Computed values

lanthanum chromium germanide (LaCrGe3) (space group P6_3/mmc); PBE; site magnetic moment (max.) 1.46 μ_B; magnetization 0.15 T; magnitude of the spin polarisation of the Fermi-level density of states 62 %; energy of the lowest non-ferromagnetic order relative to the ferromagnetic state 5 meV per magnetic atom [measured: ordered moment = 1.4 μB (hexagonal perovskite, for Cr, 5 K, neutron powder diffraction), saturation moment per atom = 0.25 μB (hexagonal)]
NiAs-type MnSe (space group P6_3/mmc); PBE; site magnetic moment (max.) 4.04 μ_B; magnetization 0.00 T; energy of the lowest non-ferromagnetic order relative to the ferromagnetic state -232 meV per magnetic atom
Cu2VO4 (space group I41/amd); r2SCAN; site magnetic moment (max.) 0.39 μ_B; magnitude of the spin polarisation of the Fermi-level density of states 0.0 %
cesium manganese sulfide (Cs2MnS2) (space group Ibam); r2SCAN+rVV10; site magnetic moment (max.) 4.08 μ_B; magnetization 0.00 T; energy of the lowest non-ferromagnetic order relative to the ferromagnetic state -161 meV per magnetic atom